{"formula": "B20 rhodium germanide", "sg": "P2_13, No. 198", "xc": "PET-OMAD-S (machine-learned potential)", "heat of formation [eV per atom]": -0.57, "measured": "RhGe (Pnma): formation enthalpy = -113.8 kJ/mol (direct synthesis calorimetry)"}
{"formula": "In2Al3GaN6", "sg": "P1, No. 1", "xc": "DFT (PBEsol)", "heat of formation [eV per atom]": -0.82}
{"formula": "ordered Sc0.6In0.4N", "sg": "C2/m, No. 12", "xc": "MACE-MPA-0+D3(BJ) (machine-learned potential)", "heat of formation [eV per atom]": -1.20}
{"formula": "Mg2Hg2S3Se", "sg": "R3m, No. 160", "xc": "PET-OMAD-S (machine-learned potential)", "heat of formation [eV per atom]": -0.76}
{"formula": "Ti4O5", "sg": "I4/m, No. 87", "xc": "MACE-MPA-0 (machine-learned potential)", "heat of formation [eV per atom]": -2.83}
{"formula": "CdHfCl6", "sg": "R3, No. 146", "xc": "DFT (PBE)", "remark": "doubtful: it includes the strain energy of another functional's geometry", "heat of formation [eV per atom]": -1.64}
{"formula": "ordered W0.5Mo0.5O3", "sg": "Pmn2_1, No. 31", "xc": "r2SCAN+rVV10", "remark": "doubtful: it includes the strain energy of another functional's geometry", "heat of formation [eV per atom]": -2.18}
{"formula": "Na3TaNb2O9", "sg": "P-3m1", "xc": "MACE-MPA-0 (machine-learned potential)", "heat of formation [eV per atom]": -2.64}
{"formula": "NbSiC2", "sg": "R3m", "xc": "SevenNet-l3i5 (machine-learned potential)", "heat of formation [eV per atom]": 0.06}
{"formula": "KVSe2", "sg": "C2/c, No. 15", "xc": "DFT (PBE)", "remark": "doubtful: it includes the strain energy of another functional's geometry", "heat of formation [eV per atom]": -0.91}
{"formula": "ScInO3", "sg": "R3c", "xc": "vdW-DF", "remark": "doubtful: it includes the strain energy of another functional's geometry", "heat of formation [eV per atom]": -2.64}
{"formula": "2H-tungsten ditelluride", "sg": "P6_3/mmc, No. 194", "case": "nanosheet, 1-layer slab", "xc": "rev-vdW-DF2", "heat of formation [eV per atom]": 0.03}
{"formula": "Ta3Nb3CN5", "sg": "Pm, No. 6", "xc": "DFT (r2SCAN)", "heat of formation [eV per atom]": -1.23}
{"formula": "Nb2VMoO6", "sg": "R3, No. 146", "xc": "DFT (PBE)", "remark": "doubtful: it includes the strain energy of another functional's geometry", "heat of formation [eV per atom]": -2.13}
{"formula": "KLiBi2O6", "sg": "R32", "xc": "MACE-MPA-0+D3(BJ) (machine-learned potential)", "heat of formation [eV per atom]": -1.33}
{"formula": "Fe2Co3Ni3", "sg": "P-4m2, No. 115", "xc": "TPSS", "remark": "doubtful: it includes the strain energy of another functional's geometry", "heat of formation [eV per atom]": -0.05}
{"formula": "InGaTeSe", "sg": "P2/m", "xc": "TPSS", "remark": "doubtful: it includes the strain energy of another functional's geometry", "heat of formation [eV per atom]": -0.30}
{"formula": "vacancy-ordered double perovskite rubidium hexachlorostannate", "xc": "DFT (PBEsol)", "heat of formation [eV per atom]": -1.56, "measured": "formation enthalpy = -1529 kJ/mol (single crystal, 298 K)"}
{"formula": "PtPdTe2Se2", "sg": "Pm", "case": "sheet, 1 layer", "xc": "vdW-DF-cx", "remark": "doubtful: it includes the strain energy of another functional's geometry", "heat of formation [eV per atom]": -0.16}
{"formula": "Pt2SSe3", "sg": "P3m1", "xc": "PBE+D3(BJ)", "heat of formation [eV per atom]": -0.38}
{"formula": "vanadium disulfide (VS2)", "sg": "P-3m1, No. 164", "case": "nanosheet, 1-layer slab", "xc": "r2SCAN+rVV10", "heat of formation [eV per atom]": -1.02}
{"formula": "Li2TaNbO6", "sg": "R3, No. 146", "xc": "DFT (PBE)", "heat of formation [eV per atom]": -2.65}
{"formula": "BaPd2PAs", "sg": "P4mm, No. 99", "xc": "PET-OMAD-S (machine-learned potential)", "heat of formation [eV per atom]": -0.79}
{"formula": "Be4Se3S", "sg": "P-43m", "xc": "BLYP", "heat of formation [eV per atom]": -0.97}